Calculated properties

HSE06@PBE run on Zn2SSe (P63mc) finished: calculated band gap = 2.4 eV
GGA-PBE run on Mg2AsBr (R-3m, No. 166), -1% (10-10) biaxial strain finished: c-axis lattice parameter = 19.54 angstrom, D_calc = 3.656 g/cm3, average nearest-neighbor distance ⟨dNN⟩ = 2.740 angstrom, d_min(As–first shell) = 2.640 angstrom, longest As bond length in the first coordination shell = 2.649 angstrom, out-of-plane strain ε⊥ for the (10-10) orientation = 1.014 %
LAK run on Sb2S (Cmce), at 4 GPa finished: calculated band gap = 0.0 eV
GGA-PBEsol run on HfZrO4 (HZO) (R-3m, No. 166), pressure: 4.5 GPa finished: electron effective mass m* = 0.81 m_e
GGA-PBEsol run on Nb4TaC5 (P-6m2, No. 187) finished: E_f = -0.2 eV/atom
CHGNet 0.3.0 (machine-learned potential) run on SnSi7 (Amm2, No. 38), -2% (001) biaxial strain finished: average volume per atom = 22 Å3/atom
GW (G0W0@PBE) run on SnCsClI2 (Pmmm, No. 47) finished: calculated band gap = 2.7 eV
vdW-DF2 run on OsTiP (P-62m, No. 189), -3% equibiaxial strain in (10-10), other strain components zero (remark: doubtful: the average over energy may be far from the value at the Fermi level itself, and can even change the other way) finished: mean density of states in a window of roughly ±0.2 eV centred on EF = 0.747 states/eV per atom
PBE+D3(BJ) run on NaSbCl2I2 (P3m1, No. 156) finished: average volume per atom = 31 Å3/atom
revPBE+D3(BJ) run on LaOBiS2, two-dimensional (2D) nanosheet, -1.6% in-plane biaxial strain finished: ionization potential = 5.1 eV
CHGNet 0.3.0 (machine-learned potential) run on Al3GaO6 (R-3, No. 148), uniaxially strained by -3% along [0001] finished: strain-induced change in total energy = 7.366 meV/atom, uniaxial stress σ (positive in tension) = -7.952 GPa
r²SCAN run on alpha-SnCN2H5I3 (Amm2, No. 38), uniaxially strained by +3% along [010] finished: cell length a = 6.460 angstrom, lattice parameter b = 9.038 angstrom, c-axis lattice parameter = 8.922 angstrom, D_calc = 3.471 g/cm3, average nearest-neighbor distance ⟨dNN⟩ = 1.689 angstrom, d_min(Sn–first shell) = 2.967 angstrom; vs lab value: SnCN2H5I3 (Amm2): a = 6.329, b = 8.955, c = 8.946 Å (340 K, diffraction, on the paper's own axes)
SevenNet-0 (machine-learned potential) run on SnSe (tin selenide), two-dimensional (2D) nanosheet finished: lowest zone-centre optic mode frequency (negative when imaginary) = 37.69 cm^-1
GGA-PBE run on cubic zinc sulfide, pressure: 3 GPa finished: calculated band gap = 2.2 eV; vs lab value: ZnS (sphalerite, F-43m): band gap = 3.8 eV (p-type)
r²SCAN run on theta-dinickel silicide finished: mean density of states in a window of roughly ±0.2 eV centred on EF = 0.555 states/eV per atom
MACE-MPA-0 (machine-learned potential) run on Al2YLaO6 (I-42m, No. 121), uniaxially strained by -3% along [001] finished: strain-induced change in total energy = 8.815 meV/atom, uniaxial stress σ (positive in tension) = -8.907 GPa
r²SCAN run on L12 TaRh3 (Pm-3m) finished: bulk elastic modulus = 286 GPa
GGA-PBEsol run on CuAu-ordered copper indium sulfide (P-4m2, No. 115), uniaxially strained by +2% along [100] finished: average volume per atom = 21 Å3/atom; vs lab value: unstrained CuInS2 (I-42d): volume = 21.20 Å³/atom (diffraction)
GGA-PBE run on cubic Ag2O (Pn-3m) (remark: doubtful) finished: second-order elastic constant C11 = 70.62 GPa, second-order elastic constant C12 = 68.29 GPa, second-order elastic constant C44 = 0.12 GPa
PET-OMat-S (machine-learned potential) run on MnZnTe2 (P-3m1, No. 164) (remark: not the ground state) finished: lowest zone-centre optic mode frequency (negative when imaginary) = 60.55 cm^-1
EAM (force field) run on Cu (copper) (Fd-3m, No. 227) finished: average volume per atom = 12 Å3/atom; vs lab value: Cu (Fm-3m): volume = 11.81 Å³/atom (diffraction)
GGA-PBE run on Rh4CoAl3 (P3m1) finished: mean density of states in a window of roughly ±0.2 eV centred on EF = 0.663 states/eV per atom, spin polarisation near the Fermi level = -12.30 %, highest spin moment of any atom = 1.222 μ_B
GGA-PBEsol run on PbSiGe2 (P-4m2), +1.2% uniaxial strain along [100] finished: c-axis lattice parameter = 5.984 angstrom, D_calc = 6.083 g/cm3, average nearest-neighbor distance ⟨dNN⟩ = 2.511 angstrom, d_min(Si–first shell) = 2.451 angstrom, longest Si bond length in the first coordination shell = 2.462 angstrom, avg. transverse strain εT = -0.289 %
GGA-PBEsol run on FeVSi (F-43m, No. 216) finished: D_calc = 5.669 g/cm3, average nearest-neighbor distance ⟨dNN⟩ = 2.341 angstrom, cell length a = 5.406 angstrom, mean bond length between the Fe site and its 8 nearest neighbours = 2.341 angstrom
DFT-LDA run on Zn2CdMgO4 (Pm, No. 6), -1.6% (001) biaxial strain finished: electron effective mass m* = 0.14 m_e
revPBE+D3(BJ) run on elpasolite AlNaRb2F6 finished: calculated Eg (direct) = 7.080 eV
rev-vdW-DF2 run on AcI3 (actinium iodide) (P63/m, No. 176) finished: electron effective mass m* = 0.74 m_e
GGA-PBE run on AlGa2ScO6 (R3, No. 146) finished: cell length a = 5.076 angstrom, c-axis lattice parameter = 13.77 angstrom, D_calc = 4.983 g/cm3, average nearest-neighbor distance ⟨dNN⟩ = 1.945 angstrom, d_min(Sc–first shell) = 2.048 angstrom, longest Sc bond length in the first coordination shell = 2.204 angstrom
DFT-LDA run on Ge2Cd2SeTe3 (Pmmm, No. 47) finished: average volume per atom = 25 Å3/atom
GGA-PBEsol run on TaTiO4 (Cmmm, No. 65) finished: D_calc = 7.317 g/cm3, average nearest-neighbor distance ⟨dNN⟩ = 1.996 angstrom, cell length a = 6.612 angstrom, lattice parameter b = 6.742 angstrom, c-axis lattice parameter = 2.981 angstrom, mean bond length between the Ta site and its 6 nearest neighbours = 2.010 angstrom
SevenNet-l3i5 (machine-learned potential) run on Ge7Si3 (Imm2) finished: Debye temperature from elastic wave velocities = 334.0 K
GW (G0W0@PBE) run on layered hexagonal aluminum nitride, uniaxial strain ∥ [0001]: +2.4%, transverse dimensions constant finished: calculated band gap = 4.4 eV; vs lab value: unstrained AlN (2H, P63mc): band gap = 6.2 eV (300 K)